When MgO (Fm-3m) is calculated with MACE-MPA-0 (machine-learned potential), the mean atomic volume is 9.6 Å^3/atom. When it is measured, the volume is 9.34 Å³/atom (300 K, diffraction).

When Pt2NiPdSi4 (platinum nickel palladium silicide) (Pm) is calculated with DFT-PBEsol, the average distance between Ni and its 10 nearest neighbours is 2.568 Å and the average distance between Pd and its 10 nearest neighbours is 2.641 Å.

We ran DFT (LDA) on Sn3Ge3C2 (R3m) and found that its calculated electronic band gap is 0.00 eV.

When Cu2InGaO4 (P-3m1) is calculated with DFT-PBEsol, the mean atomic volume is 12.2 Å^3/atom.

When the (100) surface of ZnSiO3 (C2/m) (5.0 Å film) is calculated with DFT-PBE, the average nearest-neighbor distance ⟨d_NN⟩ is 1.775 Å, the film thickness measured between the outermost atomic centers is 3.024 Å and the min. internuclear distance is 1.712 Å.

We ran DFT-PBEsol on a neutral Si-on-Ge antisite (site 8 of 15) in Ge15Si (Pm) (32-atom cell, Si-rich) (remark: doubtful) and found that its ΔE_f is 0.09 eV.

We ran MACE-MPA-0 (machine-learned potential) on AlInS3 (aluminum indium sulfide) (R3c) and found that its heat of formation is -0.74 eV per atom.

When monoclinic Ag2CO3(001) surface (film thickness 14.8 Å) is calculated with DFT-r2SCAN, the electron affinity χ is 5.37 eV.

We ran DFT-PBEsol on the (0001) surface of 4H-Ge (P63/mmc) (6.6 Å film, hydrogen-capped) and found that its electron affinity χ is 3.87 eV.

When SnSSe(110) surface (Imma) (film thickness 8.0 Å) is calculated with DFT-PBEsol, the electron affinity χ is 5.14 eV.

We ran vdW-DF-cx on SnPtSSe3 (P3m1) and found that its near-Fermi-level density of states (DOS, window half-width ≈ 0.4 eV) is 0.179 states/eV per atom.

We ran DFT-PBEsol on a N_O center (site 2 of 3) in moganite (SiO2) (C2/c) (8.33% N doping) and found that its net spin magnetic moment per cell is 1 μB and its largest atomic spin magnetic moment is 0.539 μB.

We ran DFT-r2SCAN on the (100) surface of TiNbSi4 (titanium niobium silicide) (Pmma) (film thickness 3.6 Å) and found that its electron work function is 4.42 eV.

We ran DFT-PBEsol on HfPdSi (hafnium palladium silicide) (Pnma) and found that its a-axis length is 6.532 Å, its lattice constant b is 3.841 Å and its unit cell dimension c is 7.523 Å. As measured, it has a = 6.57, b = 3.874, c = 7.565 Å (diffraction, on the paper's own axes).

We ran B3LYP on thortveitite-type Cd2V2O7 and found that its calculated smallest direct gap is 4.432 eV.

When the (010) surface of ZrTiN2 (Pmmn) (8.9 Å film) is calculated with optB86b-vdW, the near-Fermi-level density of states (DOS, window half-width ≈ 0.2 eV) is 0.456 states/eV per atom.